First-principles data

According to DFT (PBE), AuCr2MnO4 in C2/m has a largest spin moment on one atom of 3.323 μB.
Measurements on HfS3 (monoclinic ZrSe3-type, P21/m) find a smallest direct gap of 2.3 eV (nanostructure, UV-vis-NIR absorption). According to PBE0, HfS3 in P21/m (+4.5% biaxial strain in the (001) plane, other dimensions held) has a computed smallest direct gap of 3.016 eV.
According to DFT-LDA, zinc-blende SnC in F-43m (remark: doubtful: it includes the strain energy of another functional's geometry) has a formation energy of 0.85 eV per atom.
According to r2SCAN meta-GGA, CsVBr3 in P63/mmc (+3% isotropic strain within the (10-10) plane) (remark: not the ground state; without LO-TO splitting) has a highest zone-center phonon frequency of 260 cm⁻¹.
Experiment gives unstrained TiO2 (rutile, P42/mnm) a band gap of 3.1 eV. At the GW (G0W0@PBE) level, TiO2 in P42/mnm (fixed GeO2 cell) shows a computed band gap of 3.37 eV.
According to PBE+D3, Li5SbO5 in C2/m (uniaxial [001] strain of +3%) has a mean electron effective mass of 0.54 electron masses.
According to DFT-LDA, SnGe3 in P-4m2 (under biaxial strain of +2% in the (100) plane, other dimensions fixed) has a density of states within about 0.2 eV of the Fermi level of 0.047 states/eV per atom, an energy relative to the unstrained cell of 9.106 meV/atom and a mean in-plane stress, positive in tension of 2.853 GPa.
According to DFT (PBEsol), YInAlN3 in C2/m has a volume of 12.0 Å³ per atom.